We ran DFT (PBE) on FePtSi4 (R-3m) and found that its E_f is -0.40 eV/atom.
When Ga2In2SSe3 (P3m1) (-1% strain applied along the [11-20] axis) is calculated with hybrid DFT (HSE06) (remark: doubtful: it includes the strain energy of another functional's geometry), the energy difference ΔE with respect to the unstrained lattice is 1.618 meV per atom.
We ran DFT (LDA) on Al2N4ScY (P2/m) (under biaxial strain of -1.5% in the (001) plane) (remark: without LO-TO splitting) and found that its highest Γ-point phonon frequency is 712 cm⁻¹.
When YTaSe2Te2 (P-6m2) (on the lattice of YVSe2Te2) is calculated with DFT (LDA), the density of states within about 0.4 eV of the Fermi energy is 0.732 states/eV per atom.
We ran DFT (PBEsol) on In2Ga2P3As (R3m) (+3% biaxial strain in the (0001) plane) and found that its unit-cell parameter a is 4.153 Å, its c-axis length is 39.19 Å, its mass density is 4.571 g/cm3, its average nearest-neighbor distance ⟨dNN⟩ is 2.458 Å, its smallest first-neighbour distance of arsenic is 2.443 Å and its longest As–X distance (X = first-shell neighbor) is 2.586 Å.
When Tl2SnF6 (P-3m1) is calculated with DFT (PBEsol), the C33 is 40.02 GPa, the C44 is 12.16 GPa, the VRH Poisson's ratio is 0.335, the longitudinal sound speed in the polycrystalline material is 2.670 km/s, the isotropic aggregate VS is 1.329 km/s and the Debye temperature from elastic constants is 173.3 K.
When CaO6SrTa2 (P4/mmm) is calculated with DFT (r2SCAN), the density of states within about 0.2 eV of the Fermi energy is 0.236 states/eV per atom.
When FeLi2Te2 (P-4m2) (under biaxial strain of -1% in the (001) plane) is calculated with DFT (r2SCAN) (remark: not the ground state), the magnetic moment per atom is 0.80 μ_B/atom.
We ran DFT (PBEsol) on GeNiRuSi (P21) (-1% strain applied along the [010] axis) and found that its volume per atom is 12.6 Å^3/atom.
We ran DFT (PBE) on cubic GeTe (Fm-3m) and found that its computed min. direct gap is 0.179 eV.
When O4TaY (P21) is calculated with PET-MAD-S 1.6+D3(BJ) (machine-learned potential), the volume per atom is 11.8 Å^3/atom. As measured, O4TaY (P2/c) has a volume of 12.22 Å³/atom (diffraction).
We ran DFT (PBEsol) on BaMgHfZrO6 (Pmmm) and found that its computed E_gap is 1.99 eV.
When GeSi7Sn2 (Cm) (under biaxial strain of -1% in the (010) plane) is calculated with DFT (PBE) (remark: doubtful), the average electron effective mass is 0.27 m₀.
When zinc blende InN (+1.5% strain applied along the [110] axis) is calculated with DFT (PBE) (remark: without LO-TO splitting), the highest Γ-point phonon frequency is 436 cm⁻¹. In experiments on InN (F-43m), the highest zone-centre phonon is 457 cm⁻¹ (film, Raman scattering).
When CaGeHgSb2 (P-6m2) (under biaxial strain of -2.4% in the (0001) plane) is calculated with DFT (r2SCAN), the computed E_gap is 0.00 eV.
We ran DFT (LDA) on Hf3N5Nb2 (R-3m) (under 6 GPa) and found that its volume per atom is 10.6 Å^3/atom.